Simulation summary

Mo<sub>2</sub>W<sub>3</sub>Nb<sub>3</sub> in No. 35 by r²SCAN → density of states N(E) averaged over approximately E<sub>F</sub> ± 0.2 eV 0.561 states/eV per atom
Kr in R-3m, at 8 GPa by rev-vdW-DF2 → computed E<sub>g</sub>^dir 7.661 eV; vs experiment: Kr (solid, Fm-3m) at ambient pressure: band gap 11.61 eV
Nb<sub>3</sub>Si in No. 82 by r²SCAN+SOC → density of states N(E) averaged over approximately E<sub>F</sub> ± 0.4 eV 0.754 states/eV per atom
L21 AlCu<sub>2</sub>Ti by GGA-PBEsol → bulk modulus B 148 GPa
ZnRh<sub>7</sub> in No. 225 by r²SCAN → density 11.94 g/cm^3, mean NN distance 2.683 Å, a-axis length 7.589 Å, mean Zn-site bond distance (CN = 12) 2.683 Å
Mg3HgZnTe5 in R3m by PET-MAD-S 1.6 (machine-learned potential) → VRH shear modulus G 13.92 GPa, aggregate Young's modulus Y (VRH) 37.19 GPa, elastic constant C<sub>11</sub> 59.75 GPa, elastic constant C<sub>12</sub> 28.07 GPa, elastic constant C<sub>13</sub> 24.12 GPa, elastic constant C<sub>33</sub> 67.65 GPa
FeAc<sub>2</sub>NaS<sub>6</sub> in No. 225 by r²SCAN → net magnetization 0.30 μ_B/atom
Ge<sub>2</sub>BiSc<sub>3</sub>Te<sub>8</sub> in No. 6, uniaxial [010] strain of +1% by r²SCAN+rVV10 → largest Te–ligand distance in the first coordination shell 3.364 Å, mean transverse normal strain -0.273 %
C<sub>28</sub>H<sub>12</sub>F<sub>4</sub>N<sub>4</sub>O<sub>2</sub>S<sub>2</sub> in No. 2 by rVV10 (remark: doubtful: the gap is so narrow that the bands may be inverted) → average electron effective mass 1.77 m_0
Ti<sub>2</sub>LuMg<sub>3</sub>N<sub>3</sub>O<sub>3</sub> in No. 12 by HSE → computed band gap 0.00 eV
SnEuSeTe in No. 119 by r²SCAN → density of states N(E) averaged over approximately E<sub>F</sub> ± 0.2 eV 1.321 states/eV per atom, spin polarization ratio near the Fermi energy 95.92 %, highest spin magnetic moment among all atomic sites 6.523 Bohr magnetons
Al<sub>5</sub>NiPtRu<sub>3</sub> in No. 99, [001]–[100] shear strain: +4.5% by r²SCAN+SOC → density of states N(E) averaged over approximately E<sub>F</sub> ± 0.2 eV 0.381 states/eV per atom
Hg2CuTi-type CuMn<sub>2</sub>Si by OFR2 (remark: doubtful: the cells may be in different spin or electronic states, so their differences needn't come from the stated change) → ΔH<sub>f</sub> -0.05 eV atom⁻¹
RhKSe<sub>2</sub> in No. 166 by HSE → computed band gap 1.84 eV
Ni<sub>2</sub>CoTiGe<sub>2</sub> in No. 99, at the lattice parameters of TiPdNi<sub>2</sub>Ge<sub>2</sub> by optB86b-vdW → density of states N(E) averaged over approximately E<sub>F</sub> ± 0.2 eV 1.215 states/eV per atom, spin polarization ratio near the Fermi energy -31.41 %, highest spin magnetic moment among all atomic sites 1.185 Bohr magnetons
HfTi<sub>2</sub>CrN<sub>4</sub> in No. 160, P = 6 GPa by GGA-PBEsol → change in cell volume -2.003 %
ZnCu<sub>2</sub>Pt<sub>6</sub> in No. 69 by HSE12s → computed band gap 0.00 eV
hexagonal gadolinium sesquioxide by GGA-PBEsol → atomic volume 13.9 Å³ per atom; vs experiment: Gd2O3 (Ia-3): volume 15.70 Å³/atom (diffraction)
Ag4Cd2SiGeS8 in Pm by HSE → computed band gap 2.06 eV
CIN in No. 129 by DSH → computed band gap 7.45 eV
Mg3Ni2In2 in R-3m by r²SCAN+rVV10 → computed band gap 0.00 eV
Lu<sub>2</sub>La<sub>2</sub>SiGeO in No. 107 by r²SCAN → density of states N(E) averaged over approximately E<sub>F</sub> ± 0.4 eV 0.685 states/eV per atom
SFWO in No. 225, spin-unpolarized by BEEF-vdW → atomic volume 12.2 Å³ per atom; vs experiment: Sr2FeWO6 (P21/c): volume 12.57 Å³/atom (diffraction)
TiSSe, freestanding sheet, uniaxial strain of +4% in the sheet plane, transverse to the shortest primitive vector by GGA-PBEsol (remark: without LO-TO splitting) → ω<sub>max</sub>(Γ) 358 1/cm
CaF2 in P63/mmc, at 4 GPa by r²SCAN → atomic volume 11.4 Å³ per atom; vs experiment: CaF2 (Fm-3m) at ambient pressure: volume 13.58 Å³/atom (diffraction)
Cs2AlGaC4O12 in P-1, -1% uniaxial strain along [100] by PET-OMat-S (machine-learned potential) → ΔE vs. the undeformed cell 0.537 meV/atom, applied uniaxial stress (σ > 0 for tension) -1.225 GPa
Fe<sub>4</sub>Ni<sub>3</sub> in No. 139 by mBEEF (remark: doubtful: it includes the strain energy of another functional's geometry) → ΔH<sub>f</sub> -0.03 eV atom⁻¹
Pb2Hg2SeTe3 in R-3m by PET-MAD-S 1.6 (machine-learned potential) → atomic volume 30.4 Å³ per atom
Ag3In in I4/mmm, -0.8% uniaxial strain along [001] by r²SCAN → a-axis length 4.225 Å, lattice parameter c 8.223 Å, density 9.918 g/cm^3, mean NN distance 2.948 Å, minimum distance from In to its nearest neighbors 2.948 Å, largest In–ligand distance in the first coordination shell 2.988 Å
Sn<sub>2</sub>AlZnBa<sub>3</sub> in No. 44 by r²SCAN+D3(BJ)-ATM+SOC → density of states N(E) averaged over approximately E<sub>F</sub> ± 0.2 eV 0.537 states/eV per atom
silicon(IV) sulfide in No. 205 by HSE06+D3(BJ) (remark: doubtful: it includes the strain energy of another functional's geometry) → total energy with respect to the I4/mcm structure 424.1 meV/atom
LiNaK<sub>4</sub>B<sub>2</sub>P<sub>4</sub> in No. 8 by GW (G0W0 from HSE06) → optical absorption threshold at 10 per micron 3.936 eV, reflectance at 589 nm 13.64 %, refractive index at 589 nm 2.171, k at 589 nm 0.000, refractive index at 193 nm 1.819, k at 193 nm 0.991